With rMS-RPBEl, we obtain for YK2RbI6 in R-3, No. 148 a formation energy of -1.55 eV per atom.
With DFT (PBEsol), we obtain for ordered Mg0.6Zn0.4O in Immm, No. 71 a formation energy of -2.25 eV per atom.
Calculations on D019 SnFe3 in P63/mmc, No. 194 (uniaxial strain ∥ [1-100]: -1%) with HSE12 yield a volume of 15.0 Å³ per atom. Experiment gives unstrained SnFe3 (P63/mmc) a volume of 13.98 Å³/atom (diffraction).
With DFT (PBEsol), we obtain for ordered Cd0.25Zn0.75Se0.5Te0.5 in Cm, No. 8 (+3.6% (001) biaxial strain) a lowest optical phonon at the zone centre (negative if imaginary) of 40.10 cm⁻¹.
Calculations on Y2HfN3 in P-3m1 with r2SCAN meta-GGA yield a volume of 13.4 Å³ per atom.
Calculations on TiNbC in P4/nmm, No. 129 with PET-MAD-S 1.6 (machine-learned potential) (remark: without LO-TO splitting) yield a highest zone-center phonon frequency of 634 cm⁻¹.
With DFT (PBEsol), we obtain for HfIrCo4 in F-43m (remark: without LO-TO splitting) a highest zone-center phonon frequency of 368 cm⁻¹.
With r2SCAN meta-GGA, we obtain for NiRh5 in P4/mmm, No. 123 (remark: without LO-TO splitting) a highest zone-center phonon frequency of 256 cm⁻¹.
Calculations on CaAg3Ga2 in Cmmm with r2SCAN meta-GGA yield a lattice constant a of 5.335 Å, a lattice constant b of 9.746 Å, a lattice constant c of 4.501 Å, a density of 7.140 g/cm³, a mean distance to the nearest neighbour of 2.778 Å and a mean distance from Ag to its 8 nearest neighbours of 2.815 Å.
Calculations on chi-Co3W (uniaxial strain ∥ [0001]: -2%) with HSE06 hybrid DFT (remark: doubtful) yield a volume of 11.4 Å³ per atom. When unstrained Co3W (P63/mmc) is measured, the volume is 11.69 Å³/atom (diffraction).
With DFT (PBEsol), we obtain for LiScCaS3 in C2/m, No. 12 a static dielectric constant of 17.7.
Calculations on NaHO in Cmc21 with r2SCAN meta-GGA yield a volume of 9.9 Å³ per atom. As measured, NaHO (P21/m) has a volume of 10.98 Å³/atom (diffraction).
Calculations on Hg4PbS3Se2 in C2/m, No. 12 (same cell size and shape as PbCd4S3Se2) with HSE06 hybrid DFT yield a calculated band gap of 0.00 eV.
Calculations on MgPt4Ba in F-43m, No. 216 with HSE06 hybrid DFT yield a formation energy of -0.67 eV per atom.
Calculations on silver indium selenide (AgInSe2) in C2/m, No. 12 with BEEF-vdW yield a calculated band gap of 0.00 eV. Experiment gives AgInSe2 (I-42d) a band gap of 1.18 eV.
With AM05, we obtain for LiAg2Sc3O6 in C2/m a mean electron effective mass of 0.67 electron masses.